DFT results

Crystal	Space group	Case	Method	Atomic volume [Å³ per atom]	observed
Te	Pm-3m	-	PBE	33.2	Te (P3221): volume 33.77 Å³/atom (diffraction)
Ga5PAs4	R3m	-	PBEsol	22.1	-
Ni3CoSi8	Cmmm	ε_[010] = -0.8%, uniaxial	PET-MAD-S 1.6 (machine-learned potential)	12.7	-
10H-SiC	P3m1	+2% uniaxial strain along [0001]	Vashishta (force field)	10.4	unstrained SiC (P3m1): volume 10.34 Å³/atom (diffraction)